magnesium antimonide (Mg3Sb2) (space group C2/m), temperature: 300 by DFT-r2SCAN => lattice contribution to the thermal conductivity at room temperature, maximized over direction (Boltzmann equation, r2SCAN functional) 0.70 W/mK, direction-averaged phonon thermal conductivity of the isotopically pure crystal at room temperature from the Boltzmann transport equation with r2SCAN 0.68 W/mK, Γ_4ph/Γ_total of heat-carrying phonons at room temperature (r2SCAN, BTE) 15.0 %, phonon mean free path at 50% cumulative lattice thermal conductivity at room temperature (BTE, r2SCAN) 9.5 nm, aa component of the lattice thermal conductivity tensor at room temperature (BTE with r2SCAN force constants) 0.69 W/mK, component of the lattice thermal conductivity tensor along b at room temperature (DFT-r2SCAN, BTE) 0.66 W/mK [experimental value: Mg3Sb2 (P-3m1): thermal conductivity = 1.55 W/(m K) (single crystal, in the basal plane, steady state below 300 K)]
α-SnS (space group Pnma), temperature: 300 by r2SCAN+rVV10 => lattice contribution to the thermal conductivity at room temperature, maximized over direction (Boltzmann equation, r2SCAN functional) 4.18 W/mK, direction-averaged phonon thermal conductivity of the isotopically pure crystal at room temperature from the Boltzmann transport equation with r2SCAN 2.51 W/mK, Γ_4ph/Γ_total of heat-carrying phonons at room temperature (r2SCAN, BTE) 10.5 %, phonon mean free path at 50% cumulative lattice thermal conductivity at room temperature (BTE, r2SCAN) 12.7 nm, aa component of the lattice thermal conductivity tensor at room temperature (BTE with r2SCAN force constants) 1.43 W/mK, component of the lattice thermal conductivity tensor along b at room temperature (DFT-r2SCAN, BTE) 4.18 W/mK [experimental value: thermal conductivity = 1.23 W/(m K) (polycrystal, 295 K, less the electrons' part, laser flash)]
Ba2AuAs (space group R-3m) by r2SCAN+rVV10 => lattice contribution to the thermal conductivity at room temperature, maximized over direction (Boltzmann equation, r2SCAN functional) 1.46 W/mK
CsBaVSe4 (space group Pnma), temperature: 300 by DFT-r2SCAN => lattice contribution to the thermal conductivity at room temperature, maximized over direction (Boltzmann equation, r2SCAN functional) 0.31 W/mK, direction-averaged phonon thermal conductivity of the isotopically pure crystal at room temperature from the Boltzmann transport equation with r2SCAN 0.23 W/mK, Γ_4ph/Γ_total of heat-carrying phonons at room temperature (r2SCAN, BTE) 22.2 %, phonon mean free path at 50% cumulative lattice thermal conductivity at room temperature (BTE, r2SCAN) 2.5 nm, aa component of the lattice thermal conductivity tensor at room temperature (BTE with r2SCAN force constants) 0.18 W/mK, component of the lattice thermal conductivity tensor along b at room temperature (DFT-r2SCAN, BTE) 0.31 W/mK
Zn2AuInSn2Te8 (space group P222) by r2SCAN+rVV10 => lattice contribution to the thermal conductivity at room temperature, maximized over direction (Boltzmann equation, r2SCAN functional) 1.18 W/mK
CsInSi7Te12 (space group P1) by DFT-r2SCAN => lattice contribution to the thermal conductivity at room temperature, maximized over direction (Boltzmann equation, r2SCAN functional) 0.17 W/mK
CuZn2GaS4 (space group I-4), temperature: 300 by r2SCAN+rVV10 => lattice contribution to the thermal conductivity at room temperature, maximized over direction (Boltzmann equation, r2SCAN functional) 17.67 W/mK, direction-averaged phonon thermal conductivity of the isotopically pure crystal at room temperature from the Boltzmann transport equation with r2SCAN 17.89 W/mK, Γ_4ph/Γ_total of heat-carrying phonons at room temperature (r2SCAN, BTE) 16.0 %, phonon mean free path at 50% cumulative lattice thermal conductivity at room temperature (BTE, r2SCAN) 287.2 nm, aa component of the lattice thermal conductivity tensor at room temperature (BTE with r2SCAN force constants) 17.67 W/mK, component of the lattice thermal conductivity tensor along b at room temperature (DFT-r2SCAN, BTE) 17.67 W/mK
BaCu2GeTe4 (space group P3_121), temperature: 300 by r2SCAN+rVV10 => lattice contribution to the thermal conductivity at room temperature, maximized over direction (Boltzmann equation, r2SCAN functional) 1.05 W/mK, direction-averaged phonon thermal conductivity of the isotopically pure crystal at room temperature from the Boltzmann transport equation with r2SCAN 1.04 W/mK, Γ_4ph/Γ_total of heat-carrying phonons at room temperature (r2SCAN, BTE) 9.2 %, phonon mean free path at 50% cumulative lattice thermal conductivity at room temperature (BTE, r2SCAN) 49.5 nm, aa component of the lattice thermal conductivity tensor at room temperature (BTE with r2SCAN force constants) 1.03 W/mK, component of the lattice thermal conductivity tensor along b at room temperature (DFT-r2SCAN, BTE) 1.03 W/mK
chernovite (yttrium arsenate), temperature: 300 by DFT-r2SCAN => lattice contribution to the thermal conductivity at room temperature, maximized over direction (Boltzmann equation, r2SCAN functional) 18.03 W/mK, direction-averaged phonon thermal conductivity of the isotopically pure crystal at room temperature from the Boltzmann transport equation with r2SCAN 13.47 W/mK, Γ_4ph/Γ_total of heat-carrying phonons at room temperature (r2SCAN, BTE) 5.3 %, phonon mean free path at 50% cumulative lattice thermal conductivity at room temperature (BTE, r2SCAN) 36.0 nm, aa component of the lattice thermal conductivity tensor at room temperature (BTE with r2SCAN force constants) 11.16 W/mK, component of the lattice thermal conductivity tensor along b at room temperature (DFT-r2SCAN, BTE) 11.16 W/mK
Y2WMoB8 (space group Pmc2_1), temperature: 300 by DFT-r2SCAN => lattice contribution to the thermal conductivity at room temperature, maximized over direction (Boltzmann equation, r2SCAN functional) 45.62 W/mK, direction-averaged phonon thermal conductivity of the isotopically pure crystal at room temperature from the Boltzmann transport equation with r2SCAN 40.93 W/mK, Γ_4ph/Γ_total of heat-carrying phonons at room temperature (r2SCAN, BTE) 1.3 %, phonon mean free path at 50% cumulative lattice thermal conductivity at room temperature (BTE, r2SCAN) 242.2 nm, aa component of the lattice thermal conductivity tensor at room temperature (BTE with r2SCAN force constants) 45.62 W/mK, component of the lattice thermal conductivity tensor along b at room temperature (DFT-r2SCAN, BTE) 35.84 W/mK
Cr2ZrVO6 (space group R3), temperature: 300 by DFT-r2SCAN (remark: without scattering by spins) => lattice contribution to the thermal conductivity at room temperature, maximized over direction (Boltzmann equation, r2SCAN functional) 17.64 W/mK, direction-averaged phonon thermal conductivity of the isotopically pure crystal at room temperature from the Boltzmann transport equation with r2SCAN 15.52 W/mK, aa component of the lattice thermal conductivity tensor at room temperature (BTE with r2SCAN force constants) 14.22 W/mK, component of the lattice thermal conductivity tensor along b at room temperature (DFT-r2SCAN, BTE) 14.22 W/mK, c-axis lattice thermal conductivity at room temperature from the Boltzmann transport equation with r2SCAN 17.64 W/mK
LiTaOsSi (space group F-43m), temperature: 300 by DFT-r2SCAN => lattice contribution to the thermal conductivity at room temperature, maximized over direction (Boltzmann equation, r2SCAN functional) 27.36 W/mK, direction-averaged phonon thermal conductivity of the isotopically pure crystal at room temperature from the Boltzmann transport equation with r2SCAN 27.71 W/mK, Γ_4ph/Γ_total of heat-carrying phonons at room temperature (r2SCAN, BTE) 3.3 %, phonon mean free path at 50% cumulative lattice thermal conductivity at room temperature (BTE, r2SCAN) 86.0 nm, aa component of the lattice thermal conductivity tensor at room temperature (BTE with r2SCAN force constants) 27.36 W/mK, component of the lattice thermal conductivity tensor along b at room temperature (DFT-r2SCAN, BTE) 27.36 W/mK
BiCuO2 (space group P21/m) by r2SCAN+rVV10 => lattice contribution to the thermal conductivity at room temperature, maximized over direction (Boltzmann equation, r2SCAN functional) 6.86 W/mK
Ba4GeSb4 (space group P-43n), temperature: 300 by r2SCAN+rVV10 => lattice contribution to the thermal conductivity at room temperature, maximized over direction (Boltzmann equation, r2SCAN functional) 1.29 W/mK, direction-averaged phonon thermal conductivity of the isotopically pure crystal at room temperature from the Boltzmann transport equation with r2SCAN 1.30 W/mK, Γ_4ph/Γ_total of heat-carrying phonons at room temperature (r2SCAN, BTE) 3.6 %, phonon mean free path at 50% cumulative lattice thermal conductivity at room temperature (BTE, r2SCAN) 32.8 nm, aa component of the lattice thermal conductivity tensor at room temperature (BTE with r2SCAN force constants) 1.29 W/mK, component of the lattice thermal conductivity tensor along b at room temperature (DFT-r2SCAN, BTE) 1.29 W/mK
Sn4WO11 (space group P-1), temperature: 300 by DFT-r2SCAN => lattice contribution to the thermal conductivity at room temperature, maximized over direction (Boltzmann equation, r2SCAN functional) 17.31 W/mK, direction-averaged phonon thermal conductivity of the isotopically pure crystal at room temperature from the Boltzmann transport equation with r2SCAN 14.15 W/mK, Γ_4ph/Γ_total of heat-carrying phonons at room temperature (r2SCAN, BTE) 2.7 %, phonon mean free path at 50% cumulative lattice thermal conductivity at room temperature (BTE, r2SCAN) 91.3 nm, aa component of the lattice thermal conductivity tensor at room temperature (BTE with r2SCAN force constants) 9.42 W/mK, component of the lattice thermal conductivity tensor along b at room temperature (DFT-r2SCAN, BTE) 15.32 W/mK
HgBe4Te5 (space group I-4m2), temperature: 300 by r2SCAN+rVV10 => lattice contribution to the thermal conductivity at room temperature, maximized over direction (Boltzmann equation, r2SCAN functional) 5.71 W/mK, direction-averaged phonon thermal conductivity of the isotopically pure crystal at room temperature from the Boltzmann transport equation with r2SCAN 4.56 W/mK, Γ_4ph/Γ_total of heat-carrying phonons at room temperature (r2SCAN, BTE) 14.2 %, phonon mean free path at 50% cumulative lattice thermal conductivity at room temperature (BTE, r2SCAN) 23.3 nm, aa component of the lattice thermal conductivity tensor at room temperature (BTE with r2SCAN force constants) 5.71 W/mK, component of the lattice thermal conductivity tensor along b at room temperature (DFT-r2SCAN, BTE) 5.71 W/mK
AlMoO4 (space group C2/m), temperature: 300 by DFT-r2SCAN => lattice contribution to the thermal conductivity at room temperature, maximized over direction (Boltzmann equation, r2SCAN functional) 35.68 W/mK, direction-averaged phonon thermal conductivity of the isotopically pure crystal at room temperature from the Boltzmann transport equation with r2SCAN 26.96 W/mK, Γ_4ph/Γ_total of heat-carrying phonons at room temperature (r2SCAN, BTE) 2.8 %, phonon mean free path at 50% cumulative lattice thermal conductivity at room temperature (BTE, r2SCAN) 41.2 nm, aa component of the lattice thermal conductivity tensor at room temperature (BTE with r2SCAN force constants) 20.80 W/mK, component of the lattice thermal conductivity tensor along b at room temperature (DFT-r2SCAN, BTE) 35.68 W/mK
Al2Rh4O9 (space group P-3c1), temperature: 300 by DFT-r2SCAN => lattice contribution to the thermal conductivity at room temperature, maximized over direction (Boltzmann equation, r2SCAN functional) 33.01 W/mK, direction-averaged phonon thermal conductivity of the isotopically pure crystal at room temperature from the Boltzmann transport equation with r2SCAN 31.63 W/mK, Γ_4ph/Γ_total of heat-carrying phonons at room temperature (r2SCAN, BTE) 1.4 %, phonon mean free path at 50% cumulative lattice thermal conductivity at room temperature (BTE, r2SCAN) 161.2 nm, aa component of the lattice thermal conductivity tensor at room temperature (BTE with r2SCAN force constants) 33.01 W/mK, component of the lattice thermal conductivity tensor along b at room temperature (DFT-r2SCAN, BTE) 33.01 W/mK
Cs3InAs2 (space group P2_1/c), temperature: 300 by r2SCAN+rVV10 => lattice contribution to the thermal conductivity at room temperature, maximized over direction (Boltzmann equation, r2SCAN functional) 0.26 W/mK, direction-averaged phonon thermal conductivity of the isotopically pure crystal at room temperature from the Boltzmann transport equation with r2SCAN 0.24 W/mK, Γ_4ph/Γ_total of heat-carrying phonons at room temperature (r2SCAN, BTE) 18.0 %, phonon mean free path at 50% cumulative lattice thermal conductivity at room temperature (BTE, r2SCAN) 3.7 nm, aa component of the lattice thermal conductivity tensor at room temperature (BTE with r2SCAN force constants) 0.26 W/mK, component of the lattice thermal conductivity tensor along b at room temperature (DFT-r2SCAN, BTE) 0.24 W/mK
silver metagermanate (Ag2GeO3) (space group P2_12_12_1), temperature: 300 by DFT-r2SCAN => lattice contribution to the thermal conductivity at room temperature, maximized over direction (Boltzmann equation, r2SCAN functional) 1.64 W/mK, direction-averaged phonon thermal conductivity of the isotopically pure crystal at room temperature from the Boltzmann transport equation with r2SCAN 1.44 W/mK, Γ_4ph/Γ_total of heat-carrying phonons at room temperature (r2SCAN, BTE) 11.7 %, phonon mean free path at 50% cumulative lattice thermal conductivity at room temperature (BTE, r2SCAN) 12.4 nm, aa component of the lattice thermal conductivity tensor at room temperature (BTE with r2SCAN force constants) 1.64 W/mK, component of the lattice thermal conductivity tensor along b at room temperature (DFT-r2SCAN, BTE) 1.17 W/mK